Compound; Space group; System; lab value; Functional; Remark; Result
Pd (palladium); -; thin film exposing the (10-10) face, ca. 14 Å thick, outermost palladium exchanged for silver; -; PBE; -; work function 4.74 eV
TiW7; Cmmm; Ta substituting for W (site 1 of 4), 3.57% Ta; -; r2SCAN; -; average DOS within approximately ±0.4 eV of the Fermi level 0.548 states/eV per atom
rhombohedral germanium selenide; -; 2D sheet, 1-layer slab; GeSe (Pnma): electron affinity = 4.27 eV (ionisation energy less the band gap); LDA; doubtful; electron affinity χ 3.76 eV
Si4C3Ge; P-43m; -; -; r2SCAN; -; unit cell dimension a 4.661 Å
GeSi3(001) slab; Cmcm; H-terminated 7.8 Å slab; -; SevenNet-0 (machine-learned potential); -; surface formation energy with respect to the bulk and H2 molecules 0.036 J/m2
SiSn(100) slab; Pmm2; H-terminated 14.7 Å slab; -; PBEsol; -; surface formation energy with respect to the bulk and H2 molecules 0.213 J/m2
Zn4CuCdMg2O8; Pm; -; -; PBE+U+D3(BJ); -; total magnetic moment per atom 0.06 μB per atom
GaIn3SbP3; R3m; -; -; LDA; -; formation energy per atom -0.16 eV atom⁻¹